formula	symmetry	case	theory	remark	result	measured
ordered W0.5Mo0.5O3	P4cc, tetragonal	neutral oxygen vacancy defect (next to 1 W), 32-atom supercell, referenced to the pure elements	GGA-PBE	doubtful: the cell's symmetry or starting geometry may have kept it from a lower structure	E_form 2.44 eV	-
B4Sb3P	P-43m, cubic	-	GGA-PBEsol	-	ρ 5.659 g/cm³; average distance from each atom to its closest neighbor 2.106 angstrom; a 5.052 angstrom; avg. distance from P to its 4 NNs 2.020 angstrom; avg. distance from Sb to its 4 NNs 2.249 angstrom	-
ZrSSe	P3m1, trigonal	freestanding sheet, 3 ML	r²SCAN	-	orientationally averaged effective hole mass (harmonic average) 0.243 m0	-
Ga2Al3P2As3	Imm2	-	GGA-PBEsol	without LO-TO splitting	highest Γ-point phonon frequency 428 cm^-1	-
AlB2-type yttrium diboride	-	sulfur-on-boron substitution, substitution level 1/16	GGA-PBE	-	D(E) averaged from about 0.4 eV below to about 0.4 eV above E_F 0.286 states/eV per atom	-
GaInSSe	P3m1, trigonal	freestanding sheet, 4 ML	MS2	-	ionization potential (IP) 5.80 eV	-
ordered Ge0.25Si0.75	Pmn21, orthorhombic	(010) facet, hydrogen-terminated film, 7.8 Å thick	GGA-PBE	-	ionization potential (IP) 4.75 eV	-
MoTaGe2Si2	C2/m, monoclinic	(100) facet, d_slab = 4.1 Å	GGA-PBEsol	-	average distance from each atom to its closest neighbor 2.536 angstrom; slab thickness between the outermost nuclei 3.034 angstrom; shortest nearest-neighbor distance 2.501 angstrom	-
Na3OBr	Pm-3m	-	GGA-PBEsol	-	CBM effective mass 0.29 m0	-
In3PAsSb	Imm2	Te substituting for Sb, 1 in 5	GGA-PBEsol	-	theoretical energy of the lowest unoccupied state relative to the highest occupied state 0.000 eV	-
AlCuTi2	Pmmm, orthorhombic	(110) facet, d_slab = 6.9 Å	LDA	doubtful: it includes the strain energy of another functional's geometry	surface energy σ 2.00 J/m2	-
lonsdaleite-type tin	-	(0001) facet, hydrogen-terminated film, 15.1 Å thick	GGA-PBE	-	conduction band minimum below the vacuum level 4.40 eV	-
V2Si3C5	P3m1, trigonal	neutral silicon vacancy defect (site 2 of 3), 40-atom supercell, referenced to the pure elements	LDA	doubtful: it includes the strain energy of another functional's geometry	E_form 6.19 eV	-
PtS2 (platinum(IV) sulfide)	P-3m1, trigonal	freestanding sheet, 4 ML	SCAN	-	conduction band minimum below the vacuum level 4.86 eV	-
ordered Hf0.5Zr0.5O2	I41/a, tetragonal	neutral native zirconium interstitial, 24-atom supercell, referenced to the pure elements	SevenNet-0 (machine-learned potential)	-	E_form 4.31 eV	-
ordered SnS0.5Se1.5	P-3m1, trigonal	-	HSE	-	theoretical E_g (direct) 1.453 eV	-
B4AlNSb4	Cm, monoclinic	neutral antimony vacancy defect (site 4 of 4), 30-atom supercell, referenced to the pure elements	revTPSS	doubtful: it includes the strain energy of another functional's geometry	E_form 4.55 eV	-
BiCaS2F	-	bromine-on-sulfur substitution (4-fold site) in a sheet, with 12.5% bromine	r²SCAN	-	thickness between the outermost atoms 12.36 angstrom; average distance from the impurity site to the 4 nearest atoms 3.299 angstrom; relative change in area per atom -1.018 %	-
Th3Na	Pm-3m, cubic	-	GGA-PBEsol	-	enthalpy of formation 0.42 eV/atom	-
Bi3Pd2Pt	R-3c, rhombohedral	-	LAK	-	theoretical bandgap 0.00 eV	-
K2MgCl4	I4/mmm	(100) surface, 4.9 Å film	GGA-PBEsol	-	average distance from each atom to its closest neighbor 2.617 angstrom; slab thickness between the outermost nuclei 3.276 angstrom; shortest nearest-neighbor distance 2.396 angstrom	-
cubic aluminum antimonide	-	-	PET-OMAD-S (machine-learned potential)	-	cell volume per atom 29.2 Å³/atom	volume 28.86 Å³/atom (diffraction)
Ga4AlAs5	Imm2	(100) surface, 8.1 Å film	r2SCAN+D3(BJ)	-	theoretical bandgap 1.34 eV	Al0.2Ga0.8As (alloy, F-43m): band gap 1.76 eV (film, low temperature, -400 mV bias, photocurrent onset)
AlBSb2	R3m, rhombohedral	-	LDA	-	D(E) averaged from about 0.4 eV below to about 0.4 eV above E_F 0.081 states/eV per atom	-